[HSE06] orthorhombic CoNi4Pd3 (Cmmm, No. 65): volume = 13 Å³ per atom
[HSE06+D3] C6H4S4 (P-1), at 3 GPa: volume = 12 Å³ per atom; vs measured: C6H4S4 (P-1) at ambient pressure: volume = 14.46 Å³/atom (100 K, diffraction)
[PBEsol] Mo2AlC MAX phase: density = 7.350 g/cm³, mean distance to the nearest neighbour = 2.269 Å, lattice constant a = 2.996 Å, lattice constant c = 13.42 Å, mean distance from the Mo site to its 3 nearest neighbours = 2.103 Å
[PBEsol] tetragonal TaTi5Co2 (P-4m2, No. 115) (remark: without LO-TO splitting): highest zone-center phonon = 322 cm⁻¹
[r2SCAN] orthorhombic TiNb11 (Cmmm, No. 65), -1% strain applied along the [100] axis (remark: doubtful: the k-mesh, or the interpolation on it, may be too coarse): shortest distance from Nb to its first shell of neighbours = 2.825 Å
[MACE-MPA-0 (machine-learned potential)] rhombohedral antimony(III) sulfide (Sb2S3) (R-3c, No. 167) (remark: doubtful: it relaxed to a cell whose proportions differ from the given one's by over 8%): formation energy = -0.2 eV per atom; vs measured: Sb2S3 (amorphous): formation enthalpy = -147 kJ/mol (298 K)
[OFR2] rhombohedral Ta2GaSe2 (R-3m, No. 166), -1.5% biaxial strain parallel to (0001): density of states within about 0.2 eV of the Fermi level = 0.450 states/eV per atom
[PBEsol] orthorhombic Ir3Co2 (Cmmm, No. 65): longitudinal speed of sound in a polycrystal = 5.408 km/s, transverse speed of sound in a polycrystal = 3.013 km/s, elastic Debye temperature = 428.2 K